DFT results

| Compound | Space group | System | Method | Remark | Result | expt. |
|---|---|---|---|---|---|---|
| Hf2TaW6 | C2/m, no. 12 | - | vdW-DF-cx | doubtful: it includes the strain energy of another functional's geometry | formation energy 0.02 eV per atom | - |
| C4H5N2O3P | P2_1/c, no. 14 | at a pressure of 2 GPa | r2SCAN+D3(BJ) | doubtful | hole mass (harmonic mean over directions) 2.323 m_e | - |
| Bi2In2Sb2Te9 | C2/m, no. 12 | - | r2SCAN+D3(BJ) | doubtful: the gap is so narrow that the bands may be crossed or inverted | calculated smallest direct gap 0.444 eV | - |
| Ag6AsPS6 | R3, no. 146 | - | LDA | - | calculated band gap 0.89 eV | - |
| WMoSSe3 | P2_1/m, no. 11 | at a pressure of 1 GPa | GFN1-xTB (tight binding) | doubtful: it relaxed to a cell whose proportions differ from the given one's by over 8% | hole mass (harmonic mean over directions) 0.843 m_e | - |
| RuCo2PdNi4 | Pmmm, no. 47 | - | MACE-MPA-0 (machine-learned potential) | - | bulk modulus 203 GPa | - |
| PtS2 | R-3m | at 4 GPa | DD-r2SCANH | - | calculated smallest direct gap 1.797 eV | - |
| TlSe-type InGaSe2 | I4/mcm | started as I4cm | WC | - | volume 25.5 Å³ per atom | - |
| CdCN2 | R-3m, no. 166 | (0001) in-plane biaxial strain of -2.4% | r2SCAN | - | energy relative to the unstrained cell 7.168 meV/atom; mean in-plane stress, positive in tension -3.440 GPa | - |
| SrZnO2 | R-3m, no. 166 | - | AM05 | - | calculated band gap 2.41 eV | SrZnO2 (Pnma): band gap = 3.95 eV (nanostructure, optical absorption edge) |
| In3S4 | C2/m | - | PET-OMat-S (machine-learned potential) | - | lowest optical phonon at the zone centre (negative if imaginary) 70.54 cm⁻¹ | - |
| MnCo4Al2Cd | Pmmm, no. 47 | - | mBEEF | - | magnetic moment 0.80 μB per atom | - |
| SrGaP2O8 | C2/m | - | LDA | - | density of states within about 0.4 eV of the Fermi level 0.634 states/eV per atom | - |
| Co2Si | Fm-3m, no. 225 | - | TPSS | doubtful: it includes the strain energy of another functional's geometry | formation energy -0.14 eV per atom | Co2Si (Co2Si type, orthorhombic, Pnma): formation enthalpy = -27.6 kcal/mol, or -0.399 eV/atom |
| BaHfAs2O8 | C2/m, no. 12 | - | HSE06 | - | calculated smallest direct gap 6.156 eV | - |
| C22H17N | C2, no. 5 | at a pressure of 3 GPa | HSE06+D3 | - | calculated band gap 3.55 eV | - |